formula & symmetry & case & theory & remark & result & measured \\
\hline
Sc$_2$GeS & R-3m & - & r²SCAN, from the Fermi surface & - & mean plasma frequency 2.92 eV & - \\
ordered Mg$_{0.8}$Cd$_{0.2}$Se & P3m1 & - & r²SCAN+rVV10 & - & energy of formation -1.31 eV per atom & - \\
orthorhombic MgGeN$_2$ & Pna2$_1$ & - & r²SCAN & - & calculated Kane energy of the transition across the least direct gap 3.87 eV & - \\
AgMgAs & Pnma & - & r²SCAN & - & volume 18.9 Å³ per atom & AgMgAs (F-43m): volume = 20.25 Å³/atom (diffraction) \\
AuRh$_2$Zr & P4/mmm & - & r²SCAN & the magnetic order is undecided & largest atomic moment 0.20 μB; magnetisation 0.07 T; size of the spin polarisation at Fermi level 32 %; lead of parallel spins over the best other order 2 meV per magnetic atom & - \\
ZnCd$_2$Se$_2$S & Imm2 & - & r²SCAN+rVV10 & - & net moment 0.00 μB per atom & - \\
imiterite (HgAg$_2$S$_2$) & P2$_1$/c & - & phonons at Γ and the response to a field (r²SCAN+rVV10) & - & static permittivity, as AMSET was given it 16.8; polar phonon's effective energy 13 meV & - \\
CsNaTe & P4/nmm & - & r²SCAN's bands fitted to HSE06's (with spin-orbit coupling) & - & band gap of the bands used, in HSE06 with spin-orbit coupling 2.82 eV & - \\
Mn$_7$GeN$_2$ & P4/mmm & - & r²SCAN & - & largest atomic moment 4.07 μB; magnetisation 0.24 T; size of the spin polarisation at Fermi level 18 %; lead of parallel spins over the best other order -120 meV per magnetic atom & - \\
Sm2NiPtO6 & P21/c & temperature: 300, grain: 50, mass of: Sm, mass: 40.1 & Boltzmann equation in r²SCAN+U, with Sm's mass set to 40.1 & without scattering by spins & mean lattice thermal conductivity at 300 K by the Boltzmann equation in r2SCAN+U, with one element's mass changed 6.64 W/(m K); lattice thermal conductivity in its best direction at 300 K by the Boltzmann equation in r2SCAN+U, with one element's mass changed 7.08 W/(m K); lattice thermal conductivity in its worst direction at 300 K by the Boltzmann equation in r2SCAN+U, with one element's mass changed 6.06 W/(m K); ratio of the best direction's lattice thermal conductivity to the worst's at 300 K by the Boltzmann equation in r2SCAN+U, with one element's mass changed 1.17; mean lattice thermal conductivity with one isotope of each element at 300 K by the Boltzmann equation in r2SCAN+U, with one element's mass changed 6.68 W/(m K); lattice thermal conductivity along a at 300 K by the Boltzmann equation in r2SCAN+U, with one element's mass changed 6.17 W/(m K) & - \\
Au$_3$Mg$_5$Ba(100) & Cmcm & - & r²SCAN & - & surface energy 0.80 J/m² & - \\
NiSi$_3$P$_4$ & I-42m & - & time-dependent r²SCAN & - & main peak of electron energy loss by TDDFT 19.3 eV & - \\
Ti2ZnN & P63/mmc & spin-orbit: if heavy & isotropic Eliashberg theory in r²SCAN & - & superconducting temperature by isotropic Eliashberg theory 0.7 K & - \\
In3GaN4 & Cm & - & HSE06 with spin-orbit coupling where it matters, averaged at 300 K, over all directions & - & mean hole mass in HSE06 1.25 mₑ & - \\
SnP2S6 & R3 & - & TASK & - & calculated excess of the least direct gap over the band gap in TASK 0.00 eV & - \\
Fe7Ni3 & C2/m & - & r²SCAN+DMFT at 600 K with a fixed double counting, paramagnetic, with an assumed rate for phonons & - & resistivity at 600 K by DMFT 77 μΩ cm; Seebeck coefficient at 600 K by DMFT 1.3 μV/K & - \\